{"formula": "Fe₃Co₄Ge₂ (iron cobalt germanide)", "sg": "#164", "case": "(011̄1) face", "xc": "r2SCAN", "surface formation energy [J/m²]": 2.4}
{"formula": "wurtzite GaN", "sg": "P63mc", "xc": "HSE06", "volume [Å3/atom]": 11, "measured": "volume 11.52 Å³/atom (diffraction)"}
{"formula": "Ca3YPt4", "sg": "I4/mmm", "xc": "r2SCAN", "density [g/cm^3]": 9.83, "decomposition energy ΔEd (compound minus competing phases) [meV per atom]": 30, "E_coh per atom [eV/atom]": 5.18, "electronic density of states at the Fermi level N(EF) [per eV per atom]": 0.31}
{"formula": "Pt₃Bi₄Te₂ (platinum bismuth telluride)", "sg": "#157", "case": "(0001) face", "xc": "RPBE", "hydrogen adsorption energy calculated with the RPBE functional [eV]": 0.58, "RPBE adsorption energy of OH [eV]": 0.60, "ΔE(*H) − ΔE(*OH) (GGA-RPBE) [eV]": -0.01}
{"formula": "InTaS₂ (indium tantalum sulfide)", "sg": "#187", "xc": "a learned potential, on slabs that it relaxed and DFT didn't", "area-weighted surface energy of the Wulff shape (MLIP-relaxed slabs, no DFT relaxation) [J/m²]": 0.87, "area fraction of the dominant facet family in the Wulff shape (MLIP-relaxed slabs, no DFT relaxation) [%]": 33, "flatness of the equilibrium crystal shape from slabs relaxed with a machine-learning potential rather than DFT": 2.143, "equilibrium crystal shape (ECS) elongation from MLFF-relaxed slabs without DFT relaxation": 1, "equilibrium morphology sphericity (slabs optimised by ML potential, not by DFT)": 0.88}
{"formula": "SnP2S6", "sg": "R3", "xc": "HSE06+D3", "calculated smallest direct band-gap energy Eg,dir [eV]": 2.44, "calculated band gap including spin-orbit coupling [eV]": 2.30, "density [g/cm^3]": 3.20, "decomposition energy ΔEd (compound minus competing phases) [meV per atom]": -44, "measured": "band gap 2.3 eV (layered rhombohedral R3, single crystal, UV-Vis-NIR transmission)"}
{"formula": "MnFeSi₂ (manganese iron silicide)", "sg": "#4", "xc": "r2SCAN", "B0 [GPa]": 193}
{"formula": "AgCd2GaS4", "sg": "Pmn21", "xc": "r2SCANh", "calculated smallest direct band-gap energy Eg,dir [eV]": 2.24, "calculated band gap including spin-orbit coupling [eV]": 2.23, "density [g/cm^3]": 4.70, "decomposition energy ΔEd (compound minus competing phases) [meV per atom]": -1, "measured": "band gap 2.15 eV (300 K), optical gap 2.15 eV (orthorhombic, 300 K), density 4.7557 g/cm³ (orthorhombic, X-ray density)"}